DFT results

## MnGa₂ in No. 2
r2SCAN meta-GGA results
theoretical energy band gap: 0.00 eV

## LiCuIn₂Te₄ in No. 82
HSE06 hybrid DFT results
theoretical energy band gap: 1.52 eV

## TiO(SO₄) in No. 15
HSE06 hybrid DFT results
theoretical energy band gap: 4.31 eV

## Cd3ZnS4 in P-43m
HSE06 hybrid DFT results
theoretical energy band gap: 2.37 eV

## YAuSi in P63mc
GGA-PBEsol results
theoretical energy band gap: 0.00 eV

## wurtzite LaN
HSE06 hybrid DFT results
theoretical energy band gap: 2.17 eV

## Cu₂MgSiTe₄ in No. 121
HSE06 hybrid DFT results
theoretical energy band gap: 1.57 eV

## Mg₂Ga₂Se₄S in No. 164
HSE06 hybrid DFT results
theoretical energy band gap: 1.55 eV

## BaMnPF in P4/nmm
HSE06 hybrid DFT results
theoretical energy band gap: 1.91 eV

## In₂SnSe in No. 122
HSEsol results
theoretical energy band gap: 0.16 eV

## Sr₂Ga₂O₅ in No. 61
HSE06 hybrid DFT results
theoretical energy band gap: 4.82 eV

## K₃SiF₇ in No. 127
HSE06 hybrid DFT results
theoretical energy band gap: 8.58 eV

## Ti₂BC in No. 63
r2SCAN meta-GGA results
theoretical energy band gap: 0.00 eV

## Zr₂TaC₂ in No. 12
r2SCAN meta-GGA results
theoretical energy band gap: 0.00 eV

## CsZnScTe₃ in No. 63
HSE06 hybrid DFT results
theoretical energy band gap: 1.73 eV

## CaAlTaO5 in C2/c
HSE06 hybrid DFT results
theoretical energy band gap: 5.59 eV

## WZnAl₂ in No. 139
r2SCAN meta-GGA results
theoretical energy band gap: 0.00 eV

## BaY6Mg2O12 in P-6
HSE06 hybrid DFT results
theoretical energy band gap: 4.78 eV

## Mg₄MnSe₅ in No. 82
HSE06 hybrid DFT results
theoretical energy band gap: 3.35 eV

## Ca(N₃)₂ in No. 70
HSE06 hybrid DFT results
theoretical energy band gap: 4.77 eV

## YbVO₃ in No. 62
HSE06 hybrid DFT results
theoretical energy band gap: 1.36 eV

## SrNb₂O₄ in No. 57
DD-r2SCANH with spin-orbit coupling results
theoretical energy band gap: 2.05 eV

## MgBeGe₂As₄ in No. 82
HSE06 hybrid DFT results
theoretical energy band gap: 1.27 eV

## V₃Al₂C in No. 213
r2SCAN meta-GGA results
theoretical energy band gap: 0.00 eV

## ScZr3N in Pm-3m
r2SCAN meta-GGA results
theoretical energy band gap: 0.00 eV

## La2ZnO4 in Pnma
HSE06 hybrid DFT results
theoretical energy band gap: 4.36 eV

## MgNi2Sb in Fm-3m
r2SCAN meta-GGA results
theoretical energy band gap: 0.00 eV

## Mg2Ga2TeS4 in P-3m1
HSE06 hybrid DFT results
theoretical energy band gap: 0.00 eV

## 3R-AgFeO₂
r2SCAN+U results
theoretical energy band gap: 1.57 eV
observed: optical gap = 1.82 eV (3-layer polytype, powder, diffuse reflectance)

## Ga₂Te₃ in No. 44
G0W0 with spin-orbit coupling results
theoretical energy band gap: 1.24 eV
observed: Ga2Te3 (F-43m): band gap = 1.08 eV (optical absorption edge)

## Mg₃MnTe₄ in No. 115
HSE06 hybrid DFT results
theoretical energy band gap: 3.28 eV

## Zn2GeSe4 in I-42m
HSE06 hybrid DFT results
theoretical energy band gap: 2.52 eV